Within r2SCAN, Cs2NiAs2 (cesium nickel arsenide) (space group I4/mmm, No. 139) is found to have a mean atomic volume of 37.5 Å^3/atom.
LiBeF3 (lithium beryllium fluoride) (space group C2, No. 5) was studied in r2SCAN, where its magnetic moment equals 0.00 μ_B/atom.
CsMnPd4Ga3 (space group Cm) was studied in the learned potential PET-OMATPES, at its own relaxed structure and not DFT's, where its volume from machine-learning force field relaxation without DFT refinement equals 20.63 Å^3/atom, its formation energy ΔE_f predicted by a machine-learned interatomic potential (MLIP) for its own relaxed structure equals -0.395 eV/atom and its E_hull (ML potential only, no DFT relaxation) equals 185 meV per atom.
Cs1 Mn2 O1 P1 (space group I4mm, No. 107) was studied in r2SCAN+rVV10, where its mean atomic volume equals 20.4 Å^3/atom.
Experiment gives NiMnF6 (R-3) a saturation moment per atom of 0.569 μB (LiSbF6 type, 4.2 K, magnetization vs 1/H). NiMnF6 (nickel manganese fluoride) (space group R-3, No. 148) was studied in PBE+U, where its max. atomic moment equals 2.62 μ_B, its magnetization equals 0.58 T and its energy gain of the FM state over the most stable alternative spin configuration equals 9 meV per magnetic atom.
CdCrF4 (cadmium chromium fluoride) (space group P21/c, No. 14) was studied in r2SCAN+U, where its ΔH_f equals -2.57 eV/atom.
Li2TcCl6 (lithium technetium chloride) (space group P-31c, No. 163) was studied in r2SCAN, where its max. atomic moment equals 2.05 μ_B, its magnetization equals 0.00 T and its energy gain of the FM state over the most stable alternative spin configuration equals -7.3 meV per magnetic atom.
SrYAuTe3 (strontium yttrium gold telluride) (space group Cmcm, No. 63) was studied in r2SCAN+rVV10, where its ΔH_f equals -1.38 eV/atom.
TlBeF3 (thallium beryllium fluoride) (space group P21/m, No. 11) was studied in HSE06, where its calculated minimum direct band gap equals 4.90 eV.
Experiment gives HgIn2Se4 (I-4) a volume of 28.00 Å³/atom (diffraction). Within r2SCAN+rVV10, HgIn2Se4 (mercury indium selenide) (space group I-4, No. 82) is found to have a mean atomic volume of 28.6 Å^3/atom.
Within r2SCAN+U, KBa2CoO4 (potassium barium cobalt oxide) (space group C2/c, No. 15) is found to have a max. atomic moment of 2.65 μ_B, a magnetization of 0.31 T and an energy gain of the FM state over the most stable alternative spin configuration of 1 meV per magnetic atom.
intermetallic Pt2FeGa (space group I4/mmm, No. 139) was studied in r2SCAN, where its ΔH_f equals -0.47 eV/atom.
Experiment gives AgAlO2 (P63/mmc) a volume of 11.09 Å³/atom (diffraction). AgAlO2 (silver aluminum oxide) (space group I-42d, No. 122) was studied in PBE, where its mean atomic volume equals 13.1 Å^3/atom.
Co3 H4 O9 Se1 (space group P1, No. 1) was studied in r2SCAN+U, where its magnetic moment equals 0.00 μ_B/atom.
Within HSE06, NiO2 (nickel oxide) (space group R-3m, No. 166) is found to have a calculated minimum direct band gap of 2.91 eV.
intermetallic NiRh2Al3 (space group P4/mmm, No. 123) was studied in r2SCAN, where its magnetic moment equals 0.00 μ_B/atom.
Within r2SCAN+rVV10, HfNI (space group Pmmn) is found to have a modulus of rigidity (G) of 31 GPa and an E of 75 GPa.
Within r2SCAN+U, Co1 O5 Si2 (space group Cccm, No. 66) is found to have a max. atomic moment of 2.49 μ_B, a magnetization of 0.00 T and an energy gain of the FM state over the most stable alternative spin configuration of -19 meV per magnetic atom.
Cs2CaTiF6 (space group Fm-3m) was studied in r2SCAN, where its magnetic moment equals 0.20 μ_B/atom.
Within r2SCAN, florenskyite (TiFeP) (spin-unpolarized) is found to have a bulk modulus B_0 of 231 GPa.
Hg2MnF6 (space group I4/m) was studied in r2SCAN+U, where its ΔH_f equals -1.92 eV/atom.
Within PBEsol+DMFT at 600 K with a fixed double counting, paramagnetic, hexagonal Fe7C3 is found to have a PM-state E_gap (DMFT) of 0.0 eV, a DMFT quasiparticle mass enhancement m*/m_b of 2.3, a coefficient of the T-linear electronic heat capacity per formula unit in DMFT of 94.1 mJ/(mol K²), a DMFT local moment μ_loc (instantaneous) of 2.05 μ_B and a DMFT local moment m_loc on long timescales of 1.0 μ_B.
Within r2SCAN, Hf2CrFeGe2 (hafnium chromium iron germanide) (space group P21/m, No. 11) is found to have a mean atomic volume of 16.2 Å^3/atom.
Br3 Lu2 S3 Sb1 (space group P21/m, No. 11) was studied in r2SCAN+D4, where its calculated electronic band gap equals 2.25 eV.
Within r2SCAN+U, F8 Li5 Mn2 O2 (space group P1, No. 1) is found to have a ΔH_f of -2.75 eV/atom.
Rh1 S1 Sb1 Se2 (space group Pnma, No. 62) was studied in r2SCAN, where its mean atomic volume equals 22.4 Å^3/atom.
Pb2CrWO6 (lead chromium tungsten oxide) (space group I4mm, No. 107) was studied in r2SCAN+U, where its magnetic moment equals 0.00 μ_B/atom.
Within HSEsol, TlGaS2 (thallium gallium sulfide) (space group I-4m2, No. 119) is found to have a ΔH_f of -0.66 eV/atom.
Within r2SCAN+D4, Cl2 F1 Sb1 (space group Ama2, No. 40) is found to have a ΔH_f of -1.53 eV/atom.
Within HSE06, RbBiO2 (rubidium bismuth oxide) (space group C2/c, No. 15) is found to have a calculated minimum direct band gap of 3.18 eV and a mass per unit volume of 6.14 g/cm^3.
Na3NbSe4 (space group Pmn21) was studied in PBE, where its calculated electronic band gap equals 1.65 eV.
In the lab, TlTaS3 (Pnma) shows an optical gap of 0.78 eV (at an unstated temperature). TlTaS3 (thallium tantalum sulfide) (space group Cmc21, No. 36) was studied in HSE06, where its calculated minimum direct band gap equals 1.55 eV.